Within r2SCAN+D3(BJ)-ATM, C22H32Se4 [P-1] (remark: without LO-TO splitting) is found to have a highest Γ-point phonon frequency of 3116 1/cm.

tetragonal GdCu2O4 [I41/a] was studied in DFT (PBEsol) (remark: without LO-TO splitting), where its highest Γ-point phonon frequency equals 624 1/cm.

Within DFT (PBEsol), TaCo3B2 [P6/mmm] (remark: without LO-TO splitting) is found to have a highest Γ-point phonon frequency of 748 1/cm.

Within rVV10, monoclinic C8H18N2Te4 [C2/m] (pressure: 2 GPa) (remark: without LO-TO splitting) is found to have a highest Γ-point phonon frequency of 3050 1/cm.

Within DFT (PBEsol), monoclinic C4H14I2CoN2O6 [P21/c] (remark: without LO-TO splitting) is found to have a highest Γ-point phonon frequency of 3427 1/cm.

cubic W6NiGa [Pm-3] was studied in SevenNet-0 (machine-learned potential) (remark: without LO-TO splitting), where its highest Γ-point phonon frequency equals 252 1/cm.

Within hybrid DFT (HSE06), tetragonal Au5PbGe [P4/mmm] (remark: without LO-TO splitting) is found to have a highest Γ-point phonon frequency of 162 1/cm.

BeHgSiSe4 [I-4] was studied in DFT (PBEsol) (remark: without LO-TO splitting), where its highest Γ-point phonon frequency equals 489 1/cm.

tetragonal Na2TiWN4 [I-4] was studied in DFT (PBEsol) (remark: without LO-TO splitting), where its highest Γ-point phonon frequency equals 980 1/cm.

monoclinic Si2H2Cl4 [P21/c] was studied in BLYP+D3(BJ) (remark: without LO-TO splitting), where its highest Γ-point phonon frequency equals 2241 1/cm.

Within DFT (PBEsol), cubic Cr3Co [Pm-3n] (remark: without LO-TO splitting) is found to have a highest Γ-point phonon frequency of 296 1/cm.

hexagonal ordered Si0.5Ge0.5 [P-6m2] (biaxially strained by -1.5% in the (10-10) plane) was studied in PET-MAD-S 1.6 (machine-learned potential) (remark: without LO-TO splitting), where its highest Γ-point phonon frequency equals 482 1/cm. Experiment gives Si0.5Ge0.5 (diamond-type random alloy, Fd-3m) a highest zone-centre phonon of 490 cm⁻¹ (film, 300 K, Raman scattering).

rhombohedral Sc5SeO4 [R-3m] was studied in DFT (PBEsol) (remark: without LO-TO splitting), where its highest Γ-point phonon frequency equals 438 1/cm.

Within DFT (PBEsol), ferroelectric LiTaO3 (remark: without LO-TO splitting) is found to have a highest Γ-point phonon frequency of 906 1/cm.

rhombohedral Pd2Ag3 [R-3m] was studied in SevenNet-l3i5 (machine-learned potential) (remark: without LO-TO splitting), where its highest Γ-point phonon frequency equals 175 1/cm.

Within MACE-MPA-0 (machine-learned potential), Co2Ir [I4/mcm] (remark: without LO-TO splitting) is found to have a highest Γ-point phonon frequency of 243 1/cm.

Within WC, BaScTe2F [P4/mmm] (remark: without LO-TO splitting) is found to have a highest Γ-point phonon frequency of 315 1/cm.

Within DFT (PBEsol), cubic TiTcPdAl [F-43m] (remark: without LO-TO splitting) is found to have a highest Γ-point phonon frequency of 308 1/cm.

Within PET-OMAD-S (machine-learned potential), rhombohedral KRhS2 [R3m] (remark: without LO-TO splitting) is found to have a highest Γ-point phonon frequency of 323 1/cm.

Sc2VAlO6 [R3] was studied in SevenNet-l3i5 (machine-learned potential) (remark: without LO-TO splitting), where its highest Γ-point phonon frequency equals 620 1/cm.

Within DFT (r2SCAN), cubic Y3Tl [Pm-3m] (remark: without LO-TO splitting) is found to have a highest Γ-point phonon frequency of 170 1/cm.

Within r2SCAN+D3(BJ), triclinic C6F8O4 [P-1] (pressure: 6 GPa) (remark: without LO-TO splitting) is found to have a highest Γ-point phonon frequency of 1834 1/cm.

Within DFT (r2SCAN), Nb3CrAl2Ge2 [P3m1] (remark: not the ground state; doubtful; without LO-TO splitting) is found to have a highest Γ-point phonon frequency of 352 1/cm.

Within SevenNet-0 (machine-learned potential), cubic TiNiPtAl [F-43m] (remark: doubtful: it relaxed to a cell whose proportions differ from the given one's by over 8%; without LO-TO splitting) is found to have a highest Γ-point phonon frequency of 276 1/cm.

Within DFT (PBEsol), tetragonal Ti2MoNi [P4/mmm] (remark: without LO-TO splitting) is found to have a highest Γ-point phonon frequency of 309 1/cm.

Within hybrid DFT (HSE06), orthorhombic TiV2Cr [Immm] (remark: without LO-TO splitting) is found to have a highest Γ-point phonon frequency of 283 1/cm.

Co6Cu2FeNi [Amm2] was studied in PET-OMat-S (machine-learned potential) (remark: without LO-TO splitting), where its highest Γ-point phonon frequency equals 274 1/cm.

Within MACE-MPA-0 (machine-learned potential), cubic Hf4Se [Pm-3m] (remark: without LO-TO splitting) is found to have a highest Γ-point phonon frequency of 342 1/cm.

C2H7N3O2 [P-1] was studied in PET-OMAD-S+D3(BJ) (machine-learned potential) (remark: without LO-TO splitting), where its highest Γ-point phonon frequency equals 3129 1/cm.

Within DFT (PBEsol), trigonal Hg3Zn3SSe5 [P3m1] (remark: without LO-TO splitting) is found to have a highest Γ-point phonon frequency of 275 1/cm.

HfC [Fm-3m] (on the lattice of TiC) was studied in DFT (PBEsol) (remark: without LO-TO splitting), where its highest Γ-point phonon frequency equals 650 1/cm.

Within EAM (force field), tetragonal Pd8Ag [I4/mmm] (remark: without LO-TO splitting) is found to have a highest Γ-point phonon frequency of 185 1/cm.